| formula | symmetry | system | experimental value | functional | result |
|---|---|---|---|---|---|
| HfGe3Si2N8 | C2/m | - | - | r²SCAN | lattice constant a 10.03 Å; lattice constant b 5.809 Å; lattice constant c 5.846 Å |
| ordered In0.875Ga0.125As | P2 | Ge_As center (site 4 of 4), site fraction 1/16 | - | PBEsol | lattice constant a 8.542 Å; lattice constant b 6.032 Å; lattice constant c 9.576 Å; mean distance from the doped site to its 4 nearest neighbours 2.567 Å; change in volume per atom 0.004 % |
| 2H-ScCuO2 | P6_3/mmc | - | a = 3.217, c = 11.405 Å (200 K, diffraction) | HSE06 | lattice constant a 3.223 Å; lattice constant c 11.37 Å |
| NiAuAgIn2 | P3m1 | - | - | r²SCAN | lattice constant a 4.453 Å; lattice constant c 5.531 Å |